Computed values

In3Cu5O4 in Pm, #6 was studied in GGA-PBE, where its cell volume per atom equals 17 Å^3/atom. Bi2O2Te in I4/mmm was studied in GGA-PBEsol, where its cell volume per atom equals 20 Å^3/atom. Within GGA-PBE, TaNbSe5 in Pmm2, #25 is found to have a cell volume per atom of 27 Å^3/atom. Within MACE-MPA-0 (machine-learned potential), Co2Pt5NiSi8 in Cm, #8 (+1% uniaxial strain along [100]) is found to have a cell volume per atom of 14 Å^3/atom. Within GGA-PBE, lead titanate in R3m, #160 is found to have a cell volume per atom of 13 Å^3/atom. As measured, PbTiO3 (P4mm) has a volume of 12.63 Å³/atom (diffraction). Within GGA-PBE, HfZrTi2O8 in I-4 is found to have a cell volume per atom of 11 Å^3/atom. Nb4TiCN4 in R3m, #160 (at 2.5 GPa) was studied in r²SCAN, where its cell volume per atom equals 11 Å^3/atom. ScIn2GaO6 in R3, #146 (+1% uniaxial strain along [1-100]) was studied in SevenNet-l3i5+D3(BJ) (machine-learned potential), where its cell volume per atom equals 12 Å^3/atom. Within GGA-PBEsol, Cs2ZrF4Br2 in P4/mmm (+2% uniaxial strain along [001]) is found to have a cell volume per atom of 26 Å^3/atom. Within rigid-ion Morse (force field), zinc metastannate in R3c, #161 (+1.5% uniaxial strain along [0001]) is found to have a cell volume per atom of 11 Å^3/atom. Ta6AlSiC4 in P-6m2, #187 was studied in MACE-MPA-0 (machine-learned potential), where its cell volume per atom equals 13 Å^3/atom. Within GGA-PBE, Cr3Pd5Pb2 in R-3m, #166 is found to have a cell volume per atom of 17 Å^3/atom.